Crystal & Space group & Method & Remark & Volume per atom [Å3/atom] & expt. \\
\hline
tetragonal Mn$_2$Sb & P4/nmm & optB88-vdW & - & 16 & volume = 18.17 Å³/atom (diffraction) \\
orthorhombic OsSb$_2$ & Pnnm & r²SCANh & - & 21 & volume = 21.24 Å³/atom (298 K, diffraction) \\
monoclinic Tl$_3$CuNb$_2$Se$_{12}$ & P2$_1$/c & vdW-DF2 & - & 31 & volume = 26.09 Å³/atom (175 K, diffraction) \\
tetragonal MnNi & P4/mmm & HSE06+D3 & D3 may have made this false & 12 & volume = 11.89 Å³/atom (diffraction) \\
wurtzite-derived Zn$_2$PN$_3$ & - & PBE0 & - & 10 & - \\
rock-salt LaP & Fm$\bar{3}$m & DFT-PBE & - & 28 & volume = 27.18 Å³/atom (diffraction) \\
LiCa3OsO6 & R-3c & AM05 & - & 12 & volume = 12.17 Å³/atom (290 K, diffraction) \\
forsterite (Mg2SiO4) & Pnma & DFT-r2SCAN & - & 10 & volume = 10.36 Å³/atom (295 K, diffraction) \\